sodium tetrafluoroantimonate (space group P2_1/c) by r2SCAN+rVV10 → calculated smallest valence-to-conduction band separation at the same k-point 4.87 eV, calculated E_g^SOC 4.68 eV
RhSeBr (space group C2/m) by r2SCAN+rVV10 → calculated smallest valence-to-conduction band separation at the same k-point 0.91 eV
lutetium(III) bromide (space group R-3) by r2SCAN+rVV10 → calculated smallest valence-to-conduction band separation at the same k-point 4.68 eV
VSiO3 (space group C2/c) by r2SCAN+U → calculated smallest valence-to-conduction band separation at the same k-point 2.59 eV
AgCu2PS4 (space group Pmn2_1) by DFT-r2SCAN → calculated smallest valence-to-conduction band separation at the same k-point 1.67 eV
SrSiN2 (space group P21/c) by DFT-r2SCAN → calculated smallest valence-to-conduction band separation at the same k-point 3.54 eV [experiment: band gap 4.2 eV (powder, diffuse reflectance)]
LaAl3O6 (space group C2/c) by DFT-r2SCAN → calculated smallest valence-to-conduction band separation at the same k-point 4.74 eV
CuMg4O5 (space group C2/m) by DFT-r2SCAN → calculated smallest valence-to-conduction band separation at the same k-point 1.27 eV
Cu2InGaS4 (space group I-4) by DFT-r2SCAN → calculated smallest valence-to-conduction band separation at the same k-point 0.79 eV
PaICl (space group C2/m) by r2SCAN+rVV10 → calculated smallest valence-to-conduction band separation at the same k-point 0.26 eV, calculated E_g^SOC 0.17 eV
Ba3Fe2PtO9 (space group P63mc) by DFT-r2SCAN → calculated smallest valence-to-conduction band separation at the same k-point 0.95 eV, calculated E_g^SOC 0.80 eV
La0.762Nd0.238AlO3 (space group Pm-3m), random alloy by DFT-HSE06 (remark: 4f levels left out) → calculated smallest valence-to-conduction band separation at the same k-point 5.06 eV, calculated bandgap bowing coefficient b -0.71 eV
YAl3N4 (space group Cm) by DFT-r2SCAN → calculated smallest valence-to-conduction band separation at the same k-point 3.59 eV
SrC2-II (space group C2/c) by DFT-r2SCAN → calculated smallest valence-to-conduction band separation at the same k-point 2.85 eV
C10H8CdN2O4S (space group P-42_1m) by r2SCAN+rVV10 → calculated smallest valence-to-conduction band separation at the same k-point 2.22 eV